Computed values

We ran r2SCANh on Ba16Zr12Ti3SiO48 (I4mm) and found that its net spin moment is 0.0 μB per atom.
We ran HSE06 on orthorhombic In(SH)S (Pmn2₁, orthorhombic) and found that its calculated band gap is 1.9 eV.
We ran r2SCAN+rVV10 on Na6LiBa2 (P-3m1) and found that its G is 4 GPa and its tensile modulus is 10 GPa.
We ran RPBE on the (110) beta1-Cu₃Al surface (Fm3̄m, cubic) and found that its adsorption energy of atomic hydrogen at the GGA-RPBE level is -0.10 eV, its energy of adsorption of OH (GGA-RPBE) is -0.31 eV and its RPBE-calculated ΔE_ads(H) − ΔE_ads(OH) is 0.21 eV.
We ran r2SCAN+rVV10 on monoclinic Ag₂ZnSnSeS₃ (Cm, monoclinic) and found that its net spin moment is 0.0 μB per atom.
We ran learned potential, on a structure that it relaxed and DFT didn't on the (10-11) surface of HfZr (P-6m2) and found that its ML-potential ΔE_ads(CO) on the ML-relaxed, not DFT-relaxed, structure is -3.78 eV.
We ran HSE06 on rhombohedral sodium zirconium oxide Na₈ZrO₆ (R3̄, rhombohedral) and found that its calculated band gap is 4.3 eV.
We ran r2SCAN on TiGe (P213) and found that its net spin moment is 0.0 μB per atom.
When tetragonal chromium monoboride (face: (0 0 1), rich: B) is calculated with PBEsol, the surface energy of the most stable (001) termination in the B-rich limit is 3.68 J m⁻².
When interstitial C (Cᵢ) in C15 LaPt₂ is calculated with r2SCAN, the binding energy of a single interstitial C atom is -2.39 eV, the ΔV on adding one C atom is 21.3 Å^3 and the C-induced change in net cell magnetic moment (one atom added) is 0.00 Bohr magnetons.
We ran r2SCAN+U on Ti2VO4 (C2/m) (element: O) and found that its surface V_O formation energy is 6.06 eV.
We ran r2SCAN on the (311) cubic ordered Hf₀.₅Zr₀.₅Mo₂ surface (F4̄3m, cubic) (remark: on the first side of (311), next to Mo) and found that its H₂ dissociation TS energy (r2SCAN) is -0.53 eV.
When hexagonal titanium gallium germanide Ti₆GaGe (P6̄m2, hexagonal) is calculated with r2SCAN, the G is 33 GPa and the tensile modulus is 90 GPa.
When Mn3SnN (Pm-3m) is measured, the ordered moment is 2.5 μB (powder, for Mn, 250 K, neutron diffraction) and the saturation moment per atom is 0.396 μB (perovskite, ferromagnetic, per Mn atom). When Mn₃SnN antiperovskite is calculated with r2SCAN (remark: the magnetic order is undecided), the max. atomic moment is 3.31 Bohr magnetons, the spontaneous magnetization is 0.61 T, the magnitude of the spin polarization at the Fermi level is 19 % and the lowest energy among non-FM spin configurations, referenced to FM is -194 meV per magnetic atom.
We ran r2SCAN on Cr7Tc (R-3m) and found that its G is 122 GPa and its tensile modulus is 282 GPa.
When the (100) surface of Mg3ZnTe4 (P-43m) is calculated with r2SCAN (remark: on (100), next to Mg and Te), the dissociative adsorption barrier of gas-phase H₂ (r2SCAN) is 1.37 eV, the r2SCAN energy of H₂ fragments coadsorbed on neighboring sites is 1.25 eV and the H₂ dissociation TS energy (r2SCAN) is 1.37 eV.
We ran HSEsol on In15RhTe8S16 (Cm) (no spin) and found that its volume is 31 Å³/atom.
When α-bismuth niobate is calculated with r2SCAN+rVV10, the formation energy per atom is -2.4 eV atom⁻¹.
We ran HSE06 on Be8Al8RuSi7N24 (P1) and found that its calculated band gap is 2.9 eV.
When Ta3Al (Pm-3n) is calculated with r2SCAN+rVV10, the net spin moment is 0.0 μB per atom.
We ran r2SCAN on LaCoGeN (P4/nmm) and found that its net spin moment is 0.0 μB per atom.
We ran r2SCAN on La4As3 (I-43d) and found that its net spin moment is 0.0 μB per atom.
In experiments on BaPt (P63/mmc), the volume is 30.01 Å³/atom (293 K, diffraction). When rhombohedral BaPt intermetallic (R3̄m, rhombohedral) is calculated with r2SCAN+rVV10, the volume is 37 Å³/atom.
We ran the study of a defect (r2SCAN, against HSE06's band edges) on an Ag dopant on a Ga site (Ag_Ga) in monoclinic calcium gallate (P2₁/c, monoclinic) and found that its mid-gap defect formation energy in the most favourable chemical-potential limit is 2.71 eV.